At the revPBE+D3 level, Cd<sub>2</sub>STe [P3m1, #156] (remark: without LO-TO splitting) shows an ω<sub>max</sub>(Γ) of 260 cm-1.
According to PBE+D3(BJ), Se (selenium) [P3<sub>1</sub>21, #152] has an elastic constant C<sub>13</sub> of 26.79 GPa, an elastic constant C<sub>33</sub> of 98.57 GPa, an elastic constant C<sub>44</sub> of 37.20 GPa and a Poisson's ratio (Voigt–Reuss–Hill average) of 0.220. As measured, Se (P3121) has a C13 of 25.2 GPa (trigonal, single crystal, 298 K), a C33 of 83.6 GPa (at room temperature, on a single crystal), a C44 of 14.8 GPa (trigonal, single crystal, 298 K) and a Poisson's ratio of 0.27.
According to TPSS, PtPdSi<sub>2</sub> [Pmn2<sub>1</sub>, #31] ((010) in-plane biaxial strain of -1%) has a N(E) within ~0.2 eV of E<sub>F</sub> of 0.268 states/eV per atom.
According to GGA-PBE, lonsdaleite silicon has a lattice parameter a of 3.850 Å, a c-axis lattice parameter of 6.363 Å, a mass per unit volume of 2.284 g/cc, a nearest-neighbor distance averaged over all atoms of 2.363 Å, a d<sub>min</sub>(Si–first shell) of 2.363 Å and a longest Si bond length in the first coordination shell of 2.380 Å. As measured, it has a = 3.8, c = 6.28 Å (δ-Si, α-La type, decompressed from β-Si). As measured, Si (cubic, Fd-3m) has a density of 2300 kg/m³.
According to SCAN, SrZrO2Se [P4/mmm] has an atomic volume of 18.9 Å³ per atom.
At the GGA-PBE level, Mo<sub>2</sub>CoNiP<sub>2</sub> [P-62m, #189] ((0001) in-plane biaxial strain of -0.5%) shows a relative change in the (0001) interplanar spacing of 0.458 %.
At the PBE+U level, La2Ag2V3O10 [I4/mmm] shows an atomic volume of 12.5 Å³ per atom.
At the PET-OMat-S (machine-learned potential) level, ScPb<sub>2</sub>TaO<sub>6</sub> [Amm2, #38] ((001) in-plane biaxial strain of +1%) shows a strain-induced change in total energy of 2.127 meV/atom and an average in-plane normal stress (+ tensile, − compressive) of 2.367 GPa.
At the r²SCAN level, SrCaNbZrO<sub>6</sub> [F-43m, #216] shows an atomic volume of 13.5 Å³ per atom.
At the PET-OMat-S (machine-learned potential) level, Co<sub>2</sub>RuAl [Fm-3m, #225] (remark: without LO-TO splitting) shows an ω<sub>max</sub>(Γ) of 306 cm-1.
According to PBE+U, spinel NiFeAlO<sub>4</sub> [Imma, #74] has a lattice parameter a of 5.823 Å, a b lattice parameter of 6.045 Å and a c-axis lattice parameter of 8.244 Å.
At the LDA level, Sr<sub>3</sub>HfTi<sub>2</sub>O<sub>9</sub> [Cmmm, #65] (under 2 GPa) shows an atomic volume of 12.0 Å³ per atom.
According to GGA-PBE, ScAlGaN<sub>3</sub> [C2/c, #15] (remark: without LO-TO splitting) has an ω<sub>max</sub>(Γ) of 680 cm-1.
At the PET-OMat-S (machine-learned potential) level, MnTi2ZrO6 [R3] shows an atomic volume of 11.5 Å³ per atom.
At the r²SCAN level, ScInAl<sub>2</sub>N<sub>4</sub> [P3m1, #156] shows a calculated band gap of 2.06 eV.
According to SCAN, LaIrSi<sub>3</sub> [I4mm, #107] ((110) in-plane biaxial strain of -0.75%) has a N(E) within ~0.2 eV of E<sub>F</sub> of 0.304 states/eV per atom.
At the LDA level, CsRbTiCl<sub>6</sub> [F-43m, #216] shows a lowest Γ-point phonon frequency excluding acoustic modes (imaginary reported as negative) of 63.35 cm-1.
At the PET-OMat-S (machine-learned potential) level, AgCuNiSn [Pmm2, #25] (-3% uniaxial deformation along [001]) shows an atomic volume of 15.3 Å³ per atom.
According to LAK, YAlO<sub>3</sub> (yttrium orthoaluminate) [Imma, #74] (+1.5% uniaxial deformation along [001]) has a m<sub>h</sub>* (harmonic average over directions) of 1.020 m_0.
At the PET-OMat-S (machine-learned potential) level, VW<sub>4</sub>Ge<sub>3</sub>Si<sub>7</sub> [Cm, #8] shows a lowest Γ-point phonon frequency excluding acoustic modes (imaginary reported as negative) of 96.10 cm-1.
At the GGA-PBE level, Sc<sub>3</sub>B<sub>5</sub>N<sub>8</sub> [C2, #5] shows a calculated band gap of 2.49 eV.
According to LDA, TiWCo<sub>3</sub>Al<sub>3</sub> [R-3m, #166] has a magnetic moment per atom of 0.10 μ_B/atom.
According to PET-OMat-S (machine-learned potential), HfZrTi<sub>2</sub>Re<sub>8</sub> [P3m1, #156] has a heat of formation of -0.31 eV atom⁻¹.
According to GGA-PBE, In<sub>2</sub>GaAlO<sub>6</sub> [P-6m2, #187] ((11-20) in-plane biaxial strain of +3%) has an effective mass of electrons of 0.20 m_0.